DFT results

Within DFT-HSE06, AgPdSnZr (space group No. 216) is found to have an elastic stiffness coefficient c44 of 65.67 GPa and a ν (Hill average) of 0.415.
Within DFT-PBEsol, α-zirconium is found to have a phonon-limited in-plane resistivity ρab at 300 K of 54.40 uOhm cm, a c-axis ρe-ph at 300 K of 43.82 uOhm cm, an EPC constant λ of 0.739 and an electron MFP at 300 K of 3.034 nm. In the lab, it shows a resistivity of 41 μΩ cm (293 K, soft), a resistivity of 40 μΩ cm (α hcp) and an electron–phonon coupling constant of 0.41 (hcp, by McMillan's formula, Coulomb pseudopotential taken as 0.13).
ordered LiIn0.5Ga0.5Se2 (space group No. 82) (pressure: 8 GPa) was studied in DFT-PBEsol, where its lowest zone-center optical phonon frequency (negative if imaginary) equals 35.05 1/cm, its ε∞ (isotropic average) equals 6.368, its polarization-averaged long-wavelength refractive index equals 2.523 and its Δn (ne − no) equals 0.041.
Within DFT (LDA), Al2Ni2TaV (space group No. 115) is found to have an average volume per atom of 14.4 Å³/atom.
Within PET-OMat-S (machine-learned potential), AuLiNb (space group No. 67) (pressure: 12 GPa) is found to have an average volume per atom of 14.6 Å³/atom.
V2Mo (space group Fmmm) was studied in PBEsol+DMFT, where its theoretical Eg equals 0.00 eV.
Au2BaNi (space group No. 166) was studied in DFT-r2SCAN, where its intrinsic resistivity at 300 K equals 17.4 uOhm cm.
Within DFT-r2SCAN, BiNa2O4Y (space group No. 10) (pressure: 7.5 GPa) is found to have a largest Bi–ligand distance in the first coordination shell of 2.364 Å and a change in cell volume of -7.646 %.
Within mBEEF, Ba2Mg2OP2 (space group No. 139) is found to have an average volume per atom of 22.4 Å³/atom.
Within MS0, Ca4Se5Sr2Te (space group No. 5) (remark: doubtful) is found to have an electron band mass of 0.40 mₑ.
H6OsSr2 (space group No. 225) was studied in DFT (LDA), where its max. Γ phonon freq. (computed cell) equals 1902 1/cm.
Within DFT-PBEsol, ordered Cd0.8Mg0.2S (space group No. 160) (remark: doubtful) is found to have a static k value of 9.1.
Within DFT-HSE06, CdPb3S4 (space group No. 221) is found to have an average volume per atom of 25.1 Å³/atom.
In2MgO6Si (space group No. 146) was studied in MACE-MPA-0+D3(BJ) (machine-learned potential), where its lowest zone-center optical phonon frequency (negative if imaginary) equals 135.5 1/cm.
Within DD-r²SCANH, sulvanite copper niobium sulfide is found to have a theoretical Eg of 2.95 eV.
Within DFT-r2SCAN, Cu2MgY (space group No. 225) is found to have a formation energy per atom of -0.18 eV per atom.
HLa2LiO3 (space group No. 71) was studied in DFT-PBEsol (remark: without LO-TO splitting), where its highest-frequency Γ mode without LO–TO splitting equals 1352 1/cm.
LaPt4Al3 (space group R-3m) (+0.75% biaxial strain in the (11-20) plane) was studied in DFT-r2SCAN, where its average volume per atom equals 17.9 Å³/atom.
Bi2CaO6Zr (space group No. 146) (pressure: 1.5 GPa) was studied in DFT (LDA), where its theoretical Eg equals 3.12 eV.
CsF6HgLi (space group No. 156) was studied in DFT-HSE06, where its formation energy per atom equals -1.66 eV per atom.
AlCuPtRh (space group No. 131) was studied in DFT-r2SCAN, where its average DOS within approximately ±0.2 eV of the Fermi level equals 0.459 states/eV per atom.
Al4CN2O (space group I-42m) (at 9 GPa) was studied in DFT-HSE06, where its theoretical Eg equals 3.05 eV.
AgGaPPd4 (space group No. 123) was studied in r²SCAN+D3(BJ), where its average DOS within approximately ±0.2 eV of the Fermi level equals 0.394 states/eV per atom.
BLi2S4Sc (space group No. 82) was studied in DFT-PBEsol, where its elastic stiffness coefficient c13 equals 46.17 GPa, its elastic stiffness coefficient c33 equals 65.99 GPa, its elastic stiffness coefficient c44 equals 19.99 GPa, its ν (Hill average) equals 0.364, its polycrystalline P-wave velocity equals 5.586 km/s and its shear sound speed (polycrystalline) equals 2.583 km/s.
D022 VNi3 (space group I4/mmm) (+3.38% shear strain between [100] and [001]) was studied in DFT-HSE06, where its lowest zone-center optical phonon frequency (negative if imaginary) equals 194.9 1/cm.
Within DFT (LDA), CuPtY2 (space group No. 123) is found to have an average volume per atom of 19.7 Å³/atom.
Na2Rh (space group No. 225) was studied in DFT-r2SCAN, where its average volume per atom equals 25.8 Å³/atom.
Within DFT-r2SCAN, SrCa3Te2S2 (space group Cmmm) (+1.5% biaxial strain in the (001) plane) is found to have a ΔE vs. the undeformed cell of 3.781 meV/atom and a mean in-plane normal stress in the tension-positive convention of 1.355 GPa.
Within DFT-PBEsol, scandium oxysulfide (space group No. 164) (under uniaxial strain of -1.5% in the [0001] direction) is found to have an average volume per atom of 13.2 Å³/atom. Experimentally, unstrained Sc2O2S (P63/mmc) has a volume of 13.43 Å³/atom (diffraction).
Within N12-SX, HfSe (space group No. 109) is found to have a theoretical Eg of 0.17 eV.
Within DFT-HSE06, tetragonal molybdenum dioxide is found to have an average DOS within approximately ±0.2 eV of the Fermi level of 0.075 states/eV per atom, a spin polarization P close to the Fermi level of 100 % and a largest single-site spin moment (m_max) of 1.354 μB.
AsAuCsK (space group No. 40) was studied in SCAN+rVV10, where its theoretical Eg equals 1.39 eV.